Calculated properties

ordered In₀.₅Ga₀.₅Te (Pm), neutral indium vacancy (site 3 of 3), 24-atom supercell, elemental reference states | PBE+D4 (remark: doubtful: it includes the strain energy of another functional's geometry) | energy of formation 0.42 eV
GeSi₂ (P3̄m1), (112̄0) surface, d_slab = 3.9 Å, hydrogen termination | HSE06@PBE | computed electronic band gap 2.78 eV
ordered Hf₀.₂₅Ti₀.₇₅O₂ (C222) | HSE03 | computed largest eigenvalue gap in the neighborhood of the Fermi level 3.580 eV | computed E_gap (HOMO-LUMO) 3.580 eV
ordered Sn₀.₇₅Ge₀.₂₅Se (Cm) | rev-vdW-DF2 | average interlayer distance d 7.962 Å
ordered In₀.₅Ga₀.₅P (Pmn2₁), (100) surface, film thickness 8.1 Å | DFT (LDA) | VBM depth below vacuum 5.59 eV
ordered Ge₁.₅Si₁.₅N₄ (P6̄), neutral nitrogen vacancy (next to 3 Ge), 28-atom host supercell | DFT-PBEsol | largest local spin magnetic moment μ_spin 0.127 Bohr magnetons
C14 YOs2 (P63/mmc) | vdW-DF (remark: doubtful: it includes the strain energy of another functional's geometry) | formation energy -0.38 eV per atom; vs measured: formation enthalpy -74.4 kJ/mol (powder, direct synthesis calorimetry at 1473 K)
1T-SnSe2 (P-3m1), sheet, 3 layers | hybrid DFT (HSE06) | computed electronic band gap 1.27 eV; vs measured: bulk SnSe2 (P-3m1): band gap 1.0 eV
SiC (P63/mmc), (11-20) surface, 5.7 Å film | revPBE (remark: doubtful: it includes the strain energy of another functional's geometry) | specific surface energy 1.49 J m-2; vs measured: SiC (hexagonal, P63mc): mean surface energy 3 J/m²
ScNbSe4 (P2/m) | rVV10 (remark: doubtful: it includes the strain energy of another functional's geometry) | formation energy -1.02 eV per atom
In₂SbI, substitutional selenium on the iodine site in a sheet, 25% Se doping | DFT-PBEsol (remark: doubtful: the moment doesn't fit the electron count, so bands are partly filled on this k-mesh) | net magnetic moment of the simulation cell (spin only) 0.555 Bohr magnetons | largest local spin magnetic moment μ_spin 0.052 Bohr magnetons
Sn₂Co (I4/mcm), (101) surface, film thickness 8.2 Å | PET-OMat-S (machine-learned potential) | specific surface energy 0.71 J m-2
Ti₄Pb₃BaO₁₂ (I4mm) | DFT (r2SCAN) (remark: doubtful: it includes the strain energy of another functional's geometry) | mixing energy relative to PbTiO₃ and BaTiO₃ in the P4mm structure 4.224 meV atom⁻¹
AlAu₂Mn (Fm3̄m), neutral gold vacancy, 32-atom host supercell | DFT-PBE | average outward relaxation of the first-neighbor shell around the defect -0.051 Å | maximum atomic displacement in the host lattice 0.095 Å
ordered Mg₀.₅Zn₀.₅SnO₃ (R3) | DFT-PBE | cell parameter a 5.351 Å | lattice constant c 14.30 Å | crystal density 5.944 g/cm^3 | mean NN distance 2.060 Å | average distance from Sn to its 6 nearest neighbors 2.109 Å
hcp Ag (P6₃/mmc), (0001) surface, film thickness 11.8 Å | DFT (LDA) | vacuum work function 4.93 eV; vs measured: Ag (Fm-3m): work function 4.6 eV